Computed values

r²SCAN run on Sm-substituted polar orthorhombic ZrO2 with Sm on 18.8% of cation sites and 4.69% of the O sites vacant to compensate it, zero pressure, one Zr26Sm6O61 SQS (remark: not checked against measurements; the polar phase is strongly distorted) finished: unit-cell dimension a = 5.289 angstrom, b-axis lattice parameter = 5.170 angstrom, lattice constant c = 5.198 angstrom
GGA-PBEsol run on zinc blende phase of Al0.83Sc0.17N with 2.08% of the cations and 2.08% of the N atoms removed to form compensating vacancies, zero pressure, one Al39Sc8N47 SQS finished: unit-cell dimension a = 4.458 angstrom
GGA-PBEsol run on calcium-doped zinc blende ZnO, 50 at.% on the cation sublattice, zero pressure, one Zn24Ca24O48 SQS (remark: not checked against measurements) finished: unit-cell dimension a = 4.841 angstrom
DFT-LDA run on scandium- and tantalum-doped TiO2 anatase (4 Sc and 4 Ta in place of titanium in 8 formula units), stress-free P2/c cell, most stable atomic arrangement found, axes from the ideal anatase unit cell (a ≤ b) (remark: not checked against measurements) finished: length of lattice vector a = 3.890 angstrom, unit cell parameter b = 3.890 angstrom, lattice parameter c = 10.143 angstrom, unit-cell volume per formula unit (V/Z) = 38.37 Å^3, largest departure of a unit-cell angle from 90° = 0.5 deg
GGA-PBEsol run on Pca2₁ Hf0.5Zr0.5O2 with 6.25% Ti on the cation sites, (111)-oriented film at 0% biaxial strain, single Hf15Zr15Ti2O64 special quasirandom structure (remark: not checked against measurements) finished: unit-cell dimension a = 5.235 angstrom, b-axis lattice parameter = 5.013 angstrom, lattice constant c = 5.039 angstrom
r2SCAN+rVV10 run on Ga-doped layered hexagonal Al0.67Sc0.33N (8.33% of cation sites, layers held flat), epitaxially strained to the (0001) plane of the wurtzite phase at -3% biaxial strain, single Al28Sc16Ga4N48 SQS (remark: not checked against measurements) finished: unit-cell dimension a = 3.168 angstrom, lattice constant c = 4.722 angstrom
r²SCAN run on Mg-Zr co-doped wurtzite AlN with 8.33% Mg and 8.33% Zr on the cation sites, (0001)-oriented film at -3% biaxial strain, single Al40Mg4Zr4N48 special quasirandom structure (remark: not checked against measurements) finished: unit-cell dimension a = 3.083 angstrom, lattice constant c = 5.117 angstrom
GGA-PBEsol run on breithauptite (NiSb) in P63/mmc finished: length of lattice vector a = 3.9173 angstrom, lattice parameter c = 5.0678 angstrom; vs observed: a = 3.942, c = 5.155 Å (NiAs type)
DFT-LDA run on polar orthorhombic (Pca21) HfO2 with Cd on 6.25% of the cation sites and compensating vacancies on 3.12% of the O sites, stress-free, one quasi-random Hf30Cd2O62 cell (remark: not checked against measurements) finished: unit-cell dimension a = 5.184 angstrom, b-axis lattice parameter = 4.974 angstrom, lattice constant c = 5.037 angstrom
r²SCAN run on wurtzite Al0.75Sc0.25N with Hf on 18.8% of the cation sites and compensating vacancies on 6.25% of the cation sites, stress-free, one quasi-random Al24Sc12Hf9N48 cell (remark: not checked against measurements) finished: unit-cell dimension a = 3.426 angstrom, lattice constant c = 4.646 angstrom
DFT-LDA run on perovskite compound CaTiO3, (111) film at +2% biaxial strain, space group Pc, pseudocubic axes a ≤ b ≤ c (remark: not checked against measurements) finished: length of lattice vector a = 3.789 angstrom, unit cell parameter b = 3.789 angstrom, lattice parameter c = 3.808 angstrom, unit-cell volume per formula unit (V/Z) = 54.60 Å^3, mean bridging-anion bond angle between neighbouring octahedra = 153.4 deg, largest departure of a unit-cell angle from 90° = 1.6 deg
r2SCAN+rVV10 run on Zn-Si co-doped wurtzite GaN with 8.33% Zn and 8.33% Si on the cation sites, (0001)-oriented film at -2% biaxial strain, single Ga40Zn4Si4N48 special quasirandom structure (remark: not checked against measurements) finished: unit-cell dimension a = 3.099 angstrom, lattice constant c = 5.210 angstrom
r²SCAN run on LuNiSi2 in Cmcm, lattice constants a < c < b finished: length of lattice vector a = 3.862 angstrom, unit-cell parameter b = 16.457 angstrom, lattice parameter c = 3.880 angstrom
GGA-PBEsol run on zinc-blende ZnSe in F-43m finished: length of lattice vector a = 5.640 angstrom; vs observed: a = 5.667 Å (zinc blende, 300 K)
GGA-PBEsol run on zinc blende AlN with La on 16.7% of the cation sites, stress-free, one quasi-random Al40La8N48 cell (remark: not checked against measurements) finished: unit-cell dimension a = 4.560 angstrom
r²SCAN run on orthorhombic (oIII, Pca2_1) HfO2 with 1.56% of its oxygen sites left vacant without charge compensation, (001) film under -2% biaxial epitaxial strain, Hf32O63 cell (remark: not checked against measurements) finished: unit-cell dimension a = 5.140 angstrom, b-axis lattice parameter = 4.929 angstrom, lattice constant c = 5.117 angstrom
DFT-LDA run on wurtzite-structure Ga0.75Sc0.25N with 8.33% of its cation sites occupied by Al, zero pressure, one Ga32Sc12Al4N48 SQS finished: unit-cell dimension a = 3.235 angstrom, lattice constant c = 5.127 angstrom
DFT-LDA run on anatase cell of 16 TiO2 units with nitrogen replacing 1 of the oxygen atoms and 1 H in the interstices, stress-free Pm cell, most stable ordering found, in the frame of the ideal anatase cell with a ≤ b (remark: not checked against measurements) finished: length of lattice vector a = 3.739 angstrom, unit cell parameter b = 3.748 angstrom, lattice parameter c = 9.477 angstrom, unit-cell volume per formula unit (V/Z) = 33.21 Å^3, largest departure of a unit-cell angle from 90° = 0.3 deg
GGA-PBEsol run on Nd-substituted polar orthorhombic HfO2 with Nd on 6.25% of cation sites and 1.56% of the O sites vacant to compensate it, (111)-oriented film at -2% biaxial strain, single Hf30Nd2O63 special quasirandom structure (remark: not checked against measurements) finished: unit-cell dimension a = 5.206 angstrom, b-axis lattice parameter = 5.018 angstrom, lattice constant c = 5.071 angstrom
RPBE run on B1 ZrC finished: length of lattice vector a = 4.733 angstrom; vs observed: a = 4.694 Å
DFT-LDA run on polar orthorhombic (Pca21) Hf0.5Zr0.5O2 with La on 6.25% of the cation sites and compensating vacancies on 1.56% of the O sites, (001) film at -3% biaxial strain, one quasi-random Hf15Zr15La2O63 cell (remark: not checked against measurements) finished: unit-cell dimension a = 5.068 angstrom, b-axis lattice parameter = 4.872 angstrom, lattice constant c = 5.178 angstrom
r²SCAN run on cubic Laves phase SrPt2 finished: length of lattice vector a = 7.820 angstrom; vs observed: a = 7.777 Å (C15 Cu2Mg type)
r²SCAN run on Sr-substituted polar orthorhombic HfO2 with Sr on 3.12% of cation sites and 1.56% of the O sites vacant to compensate it, (001)-oriented film at -1% biaxial strain, single Hf31SrO63 special quasirandom structure (remark: not checked against measurements) finished: unit-cell dimension a = 5.207 angstrom, b-axis lattice parameter = 4.985 angstrom, lattice constant c = 5.115 angstrom
RPBE run on Li2AuGa in F-43m finished: length of lattice vector a = 6.313 angstrom; vs observed: a = 6.188 Å
DFT-LDA run on polar orthorhombic (Pca21) HfO2 with Si on 6.25% of the cation sites, (001) film at 0% biaxial strain, one quasi-random Hf30Si2O64 cell (remark: not checked against measurements) finished: unit-cell dimension a = 5.207 angstrom, b-axis lattice parameter = 4.948 angstrom, lattice constant c = 4.970 angstrom
r2SCAN+rVV10 run on polar orthorhombic (Pca21) Hf0.5Zr0.5O2 with Sc on 6.25% of the cation sites and compensating vacancies on 1.56% of the O sites, (001) film at -1% biaxial strain, one quasi-random Hf15Zr15Sc2O63 cell (remark: not checked against measurements) finished: unit-cell dimension a = 5.189 angstrom, b-axis lattice parameter = 4.990 angstrom, lattice constant c = 5.107 angstrom
RPBE run on LaSn in Cmcm, cell edges c, a, b in order of increasing length finished: length of lattice vector a = 4.871 angstrom, unit-cell parameter b = 12.134 angstrom, lattice parameter c = 4.500 angstrom; vs observed: a = 4.763, b = 11.911, c = 4.409 Å (single crystal, single-crystal X-ray diffraction, on the paper's own axes)
GGA-PBEsol run on B3 (zinc blende) Al0.75Sc0.25N substitutionally doped with 2.08 cation% Mg and 2.08 anion% O, zero pressure, one Al35Sc12MgN47O SQS (remark: not checked against measurements) finished: unit-cell dimension a = 4.499 angstrom
GGA-PBEsol run on wurtzite-structure GaN with 25% of its cation sites occupied by Gd, zero pressure, one Ga36Gd12N48 SQS (remark: not checked against measurements) finished: unit-cell dimension a = 3.349 angstrom, lattice constant c = 5.304 angstrom
HSE run on Ca-Sn co-doped wurtzite AlN with 8.33% Ca and 8.33% Sn on the cation sites, zero pressure, one Al40Ca4Sn4N48 SQS (remark: not checked against measurements) finished: unit-cell dimension a = 3.191 angstrom, lattice constant c = 5.086 angstrom
r²SCAN run on BaIrP in P213 finished: length of lattice vector a = 6.501 angstrom; vs observed: a = 6.531 Å
r²SCAN run on W2CoB2 in Immm, axes labelled in order of increasing length, a to c finished: length of lattice vector a = 3.167 angstrom, unit-cell parameter b = 4.540 angstrom, lattice parameter c = 7.066 angstrom; vs observed: a = 3.177 Å (quoted experimental cell, on the paper's own axes)